{"formula": "orthorhombic GaPd2La2As", "sg": "Imm2", "xc": "SevenNet-0 (machine-learned potential)", "lowest optical phonon at the zone centre (negative if imaginary) [cm⁻¹]": 33.21}
{"formula": "Mo2Se3Te", "sg": "P3m1", "case": "+2.4% uniaxial strain along [11-20], other dimensions held", "xc": "PBE+D3(BJ)", "mean distance to the nearest neighbour [Å]": 2.561, "shortest distance from Mo to its first shell of neighbours [Å]": 2.528, "longest distance from Mo to its first shell of neighbours [Å]": 2.713}
{"formula": "orthorhombic Pb3CdS2Te2", "sg": "Cmm2", "xc": "SevenNet-0 (machine-learned potential)", "volume [Å³ per atom]": 30.5}
{"formula": "trigonal SnZrS4", "sg": "P-3m1", "xc": "PBE+D3(BJ)", "volume [Å³ per atom]": 22.1}
{"formula": "CsCl-type CsI", "sg": "Pm-3m", "xc": "PBEsol+D3(BJ)", "hole mass (harmonic mean over directions) [m_e]": 0.761}
{"formula": "cubic ordered W3Ga0.5Al0.5", "sg": "Pm-3", "case": "+2.4% [110] uniaxial strain", "xc": "PBE", "density of states within about 0.2 eV of the Fermi level [states/eV per atom]": 0.395}
{"formula": "MoS2", "case": "sheet", "xc": "PBE", "remark": "without LO-TO splitting", "highest zone-center phonon [cm⁻¹]": 459}
{"formula": "monoclinic K2SiO3", "sg": "C2/c", "case": "in the unit cell of K2CO3", "xc": "PBE", "computed band gap [eV]": 2.88}
{"formula": "monoclinic GaIn2Sc2N5", "sg": "Cm", "case": "strained +3% in shear between [100] and [010]", "xc": "PBEsol", "computed smallest direct gap [eV]": 1.911}
{"formula": "HfTi7Si8", "sg": "Pmmm", "case": "-1.6% uniaxial strain along [010]", "xc": "PBE", "density of states within about 0.4 eV of the Fermi level [states/eV per atom]": 0.592}
{"formula": "HfTaV4", "sg": "R-3m", "xc": "PET-MAD-S 1.6 (machine-learned potential)", "lowest optical phonon at the zone centre (negative if imaginary) [cm⁻¹]": 76.44}
{"formula": "paraelectric NbLiO3", "sg": "R-3c", "experiment": "volume 10.29 Å³/atom (diffraction)", "xc": "PBEsol", "volume [Å³ per atom]": 10.6}
{"formula": "tetragonal WTiO5", "sg": "I4mm", "xc": "r2SCAN", "formation energy [eV per atom]": -2.56}
{"formula": "anatase-type ZrO2", "sg": "I41/amd", "case": "-0.75% [001] uniaxial strain", "xc": "rigid-ion Morse (force field)", "energy relative to the unstrained cell [meV/atom]": 0.454, "uniaxial stress, positive in tension [GPa]": -1.362}
{"formula": "CdZn2O3", "sg": "P3m1", "case": "+2% biaxial strain in the (0001) plane", "xc": "PBE", "energy relative to the unstrained cell [meV/atom]": 5.029, "mean in-plane stress, positive in tension [GPa]": 2.992}
{"formula": "tetragonal Na3HI2", "sg": "P4/mmm", "xc": "PBE+D3(BJ)", "hole mass (harmonic mean over directions) [m_e]": 1.380, "elastic constant C11 [GPa]": 30.13, "elastic constant C12 [GPa]": 9.98, "elastic constant C13 [GPa]": 1.32, "elastic constant C33 [GPa]": 21.91}
{"formula": "monoclinic LuCsC2O6", "sg": "C2/c", "case": "under 10 GPa", "xc": "PBEsol", "volume [Å³ per atom]": 12.0}
{"formula": "orthorhombic NiZrAs", "sg": "Pnma", "xc": "PBE", "volume [Å³ per atom]": 15.5}
{"formula": "tetragonal LaSi2", "sg": "I4/mmm", "xc": "vdW-DF-cx", "density of states within about 0.2 eV of the Fermi level [states/eV per atom]": 0.473, "mean Fermi velocity [10⁵ m/s]": 6.576}
{"formula": "monoclinic SbNb2PO10", "sg": "Pm", "xc": "PET-OMAD-S (machine-learned potential)", "lowest optical phonon at the zone centre (negative if imaginary) [cm⁻¹]": -223.0}
{"formula": "orthorhombic ordered Sn0.125Si0.875", "sg": "Pmm2", "case": "under 2 GPa", "xc": "PBEsol", "volume [Å³ per atom]": 21.1}
{"formula": "wurtzite InAs", "case": "+1% (0001) biaxial strain", "xc": "GFN1-xTB (tight binding)", "energy relative to the unstrained cell [meV/atom]": 1.544, "mean in-plane stress, positive in tension [GPa]": 0.883}
{"formula": "monoclinic Ru3PdGe2Si2", "sg": "Pm", "xc": "r2SCAN", "formation energy [eV per atom]": -0.46}
{"formula": "orthorhombic AlYO3", "sg": "Imma", "case": "+1% (001) biaxial strain", "xc": "GLLB-SC", "remark": "doubtful", "hole mass (harmonic mean over directions) [m_e]": 1.201}